{"formula": "Zr2Ni3Si4", "sg": "Cmce", "xc": "r2SCAN", "width of the hyperbolic energy window [eV]": 0.00, "chroma": 2, "lightness index L*": 74, "a* (CIE 1976 L*a*b*)": 2, "b*": 1, "minimum principal-axis plasma energy ħω_p,min [eV]": 2.39}
{"formula": "WAs2", "sg": "C2/m", "xc": "r2SCAN", "cell volume per atom [Å3/atom]": 17}
{"formula": "ZnGaPS", "sg": "Pmn2_1", "xc": "HSE06", "computed smallest valence-to-conduction band separation at the same k-point [eV]": 2.76, "theoretical density [g/cm3]": 4.06, "signed distance to the hull of all other phases (positive above) [meV per atom]": 29}
{"formula": "zinc-blende BP", "xc": "GW (G₀W₀@r2SCAN)", "computed band-gap energy [eV]": 2.1, "measured": "band gap = 2.1 eV"}
{"formula": "Ga3SbP2", "sg": "Imm2", "xc": "a calculation of effective masses (r2SCAN on HSE06's structure, without spin-orbit coupling)", "effective hole mass mh* along the direction of smallest mass [mₑ]": 0.10, "effective hole mass mh* along the direction of largest mass [mₑ]": 11.83, "splitting between the top two valence bands at the VBM [eV]": 0.42, "smallest vertical gap to the next band up among states near the conduction band edge [eV]": 0.01, "minimum energy spacing between the highest and second-highest valence bands near the band edge [eV]": 0.34, "average effective mass of the heavier carrier (r2SCAN) [mₑ]": 0.25}
{"formula": "cubic Laves phase ZrFe2", "xc": "r2SCAN", "net magnetic moment μ [μB per atom]": 1.2, "measured": "saturation moment per atom = 1.07 μB (C15, 4.2 K)"}
{"formula": "Rb4WRe2O12", "sg": "C2", "xc": "r2SCAN", "computed smallest valence-to-conduction band separation at the same k-point [eV]": 3.69}
{"formula": "Cs2SnGe3O9", "sg": "P6_3/m", "case": "gap: G0W0", "xc": "G₀W₀@r2SCAN", "computed smallest direct gap from G₀W₀, neglecting the electron–hole interaction [eV]": 6.02}
{"formula": "MgBe2P2", "sg": "P-3m1", "xc": "PET-OMAD, Reuss's bound at 300 K (on a structure that the potential relaxed and DFT didn't)", "bulk modulus in the Reuss approximation at room temperature computed with a machine-learned force field [GPa]": 87}
{"formula": "TlAs", "sg": "F-43m", "xc": "r2SCAN", "theoretical density [g/cm3]": 7.54, "cohesive energy (E_coh) [eV atom⁻¹]": 2.42, "total DOS at the Fermi energy [per eV per atom]": 0.017}
{"formula": "NaCd3SbO6", "sg": "R-3c", "xc": "r2SCAN", "E_f [eV atom⁻¹]": -1.4}
{"formula": "SnSe", "sg": "P2_1/m", "xc": "HSE06", "computed band-gap energy [eV]": 0.5, "measured": "SnSe (orthorhombic (GeS-type, Pnma)): band gap = 0.99 eV (single crystal, 20 K, x-polarised optical absorption)"}
{"formula": "CsYZnSe3", "sg": "Cmcm", "xc": "the Bethe-Salpeter equation (on r2SCAN's bands)", "lowest singlet exciton binding energy from the Bethe–Salpeter equation [eV]": 0.386, "energy of the first bright exciton relative to the lowest singlet exciton [meV]": 0.000, "energy of the first non-dark singlet exciton relative to the lowest singlet [meV]": 0.000, "total oscillator strength of the lowest bright exciton [per nm³]": 0.30, "oscillator strength f of the lowest-energy bright exciton, maximized over light polarization [per nm³]": 0.9, "singlet–triplet exchange splitting of the lowest exciton [meV]": 78.9}
{"formula": "Zr3InC", "sg": "Pm-3m", "case": "temperature: 1600", "xc": "PET-MAD, by classical dynamics at 300 K", "linear thermal expansion coefficient at room temperature from molecular dynamics with a universal interatomic potential [10⁻⁶/K]": 7.1}
{"formula": "Sr3BiN", "sg": "Pm-3m", "xc": "r2SCAN+rVV10", "E_f [eV atom⁻¹]": -1.1}
{"formula": "LuPtGe", "sg": "Pnma", "xc": "r2SCAN", "theoretical density [g/cm3]": 13.24, "signed distance to the hull of all other phases (positive above) [meV per atom]": -81, "cohesive energy (E_coh) [eV atom⁻¹]": 5.81, "total DOS at the Fermi energy [per eV per atom]": 0.34}